DFT results

TiSi2O6 (C222, #21), +0.75% equibiaxial strain in (001); DFT-PBEsol; lowest zone-center optical phonon frequency (negative if imaginary) -35.49 cm⁻¹; mean clamped-ion dielectric constant 2.766; long-wavelength refractive index n∞ averaged over polarisation directions 1.663
NiPt3Si4 (R3, #146); DFT-PBEsol; mean density of states in a window of roughly ±0.2 eV centred on EF 0.336 states/eV per atom
GaInN2 (Cm); HSE06@PBE; computed Eg^dir 1.288 eV; vs experiment: In0.5Ga0.5N (alloy, wurtzite, P63mc): band gap = 1.75 eV (film, 295 K, optical absorption)
beta-ZrNCl, -4.5% equibiaxial strain in (0001); r²SCAN+D3(BJ); out-of-plane strain normal to (0001) 3.443 %
Al2GaP3 (Cm, #8), uniaxial strain ε = +4.5% along [001]; DFT-PBE; V/N 21.5 A^3/atom
CdSiSe2 (P-6m2); DFT (LDA); G_VRH 14.03 GPa; aggregate Young's modulus Y (VRH) 38.82 GPa; elastic tensor component C11 70.36 GPa; elastic tensor component C12 58.40 GPa; elastic tensor component C13 31.03 GPa; elastic tensor component C33 117.3 GPa
LuAuGe (P63mc), -0.75% uniaxial strain along [11-20]; AM05; strain energy per atom 0.446 meV per atom; uniaxial stress σ (positive in tension) -0.963 GPa
Al2GaN3 (Cm, #8), +1% equibiaxial strain in (001); DFT-PBE; electron band mass 0.25 m0